First-principles data

cubic CuHg₃ [Pm-3m] / LAK / heat of formation: 0.5 eV/atom
Fe3PtNi4 [R-3m] / PBE (remark: doubtful: it includes the strain energy of another functional's geometry) / heat of formation: 0.0 eV/atom
tetragonal Cu₄InAu₃Sn₄ [P4mm] / PBE / heat of formation: -0.1 eV/atom
Sn2ZrTiO6 [Pmm2] / LDA (remark: doubtful: it includes the strain energy of another functional's geometry) / heat of formation: -2.8 eV/atom
Sn3C2Ge [I-4m2] / r2SCAN (remark: doubtful: it includes the strain energy of another functional's geometry) / heat of formation: 0.7 eV/atom
cubic VN [F-43m] / PBE / heat of formation: -0.8 eV/atom [observed: VN (Fm-3m): formation enthalpy -1.125 eV/atom (combustion calorimetry)]
tetragonal Cu₂PbSnTe₄ [I-4] / PBEsol / heat of formation: -0.1 eV/atom
monoclinic Ti₃VO₈ [C2/m] / r2SCAN (remark: doubtful: it includes the strain energy of another functional's geometry) / heat of formation: -3.1 eV/atom
Sr2LaBiO6 [P4/mmm] / LAK (remark: doubtful: it includes the strain energy of another functional's geometry) / heat of formation: -2.3 eV/atom
tetragonal IrCuAl₂ [P4mm] / PBEsol / heat of formation: -0.4 eV/atom
orthorhombic RbVFeO₆ [Imma] / vdW-DF-C09 (remark: doubtful: it includes the strain energy of another functional's geometry) / heat of formation: -1.8 eV/atom
cubic CaMgS₂ [Fd-3m] / LDA (remark: doubtful: it includes the strain energy of another functional's geometry) / heat of formation: -2.0 eV/atom
trigonal CdMgSe₂ [P3m1] / PBEsol / heat of formation: -0.9 eV/atom
HfNbN2 [P4/mmm] / PET-OMat-S (machine-learned potential) / heat of formation: -1.4 eV/atom
monoclinic HfMo₃Te₈ [Pm] / PET-OMat-S (machine-learned potential) (remark: doubtful: it includes the strain energy of another functional's geometry) / heat of formation: -0.3 eV/atom
orthorhombic Pb₃SnTi₂O₉ [Cmmm] / r2SCAN / heat of formation: -2.2 eV/atom
AlW2 [Fmmm] / MACE-MPA-0 (machine-learned potential) / heat of formation: 0.0 eV/atom
MgO / PBEsol / heat of formation: -2.8 eV/atom [observed: formation enthalpy -600 kJ/mol (powder, tabulated experimental enthalpy)]
orthorhombic SrYPt₄C₄ [F222] / PBE (remark: doubtful: it includes the strain energy of another functional's geometry) / heat of formation: 0.3 eV/atom
hexagonal IrPdGe [P-62m] / LDA (remark: doubtful: it includes the strain energy of another functional's geometry) / heat of formation: -0.2 eV/atom
monoclinic In₅AlP₆ [Cm] / r2SCAN / heat of formation: -0.4 eV/atom
monoclinic GaAlN₂O₈ [C2] / SevenNet-0 (machine-learned potential) / heat of formation: -0.8 eV/atom
cubic Li₂TaNbO₆ [Fm-3m] / PBEsol / heat of formation: -2.6 eV/atom
monoclinic MgZnO₂ [Cm] / SevenNet-0 (machine-learned potential) / heat of formation: -2.1 eV/atom